compound, symmetry, method, volume [Å³ per atom], expt.
AuBa6N3, P21/m, r2SCAN+rVV10, 31.4, -
Cl6KMnNa2, P1, r2SCAN+U+rVV10, 25.4, -
CoRh2Ir, Pmmm, r2SCAN, 13.3, -
Ag3Y3Zn2, P-62m, r2SCAN, 22.0, -
NpO6Pb2Tl2, C2/m, r2SCAN+U, 20.2, -
B2 AsPu, -, r2SCAN, 22.9, -
BaF6Ni2, P-31m, r2SCAN+U, 15.2, -
K3Th2PuSe6, C2/m, r2SCAN+rVV10, 30.1, -
Sc6Se4Sn, Cmcm, r2SCAN, 21.6, -
GeTa(PO4)3, R3c, r2SCAN, 13.2, -
C3Ga3Hf2V4, C2/c, r2SCAN, 12.8, -
Ag4Al3La2Sn, P-4m2, r2SCAN, 22.1, -
LaMg2Sn, P4/mmm, r2SCAN, 26.9, -
AlO6PbRu, P-31c, r2SCAN, 11.1, -
C3H10Cl2N2O4, P-1, r2SCAN+rVV10, 9.4, "volume 9.76 Å³/atom (100 K, diffraction)"
Br8Co2Rb3, R-3m, r2SCAN+U+rVV10, 33.5, -
Rb4BiPu3O12, I4/mmm, r2SCAN, 16.3, -
AlLuPd, P-62m, r2SCAN, 18.9, -
Fr2NiH6, Fm-3m, r2SCAN, 20.0, -
Fe5O13P3, P-1, r2SCAN+U, 12.0, -
I2PaSe2, C2/m, r2SCAN+rVV10, 36.1, -
Br3La5O10Te2, C2/m, r2SCAN, 19.8, -
TlCuCoCl6, P1, r2SCAN+U+rVV10, 23.6, -
C8H18Cl2N6O4Pt, P-1, r2SCAN+rVV10, 9.2, "volume 9.93 Å³/atom (293 K, diffraction)"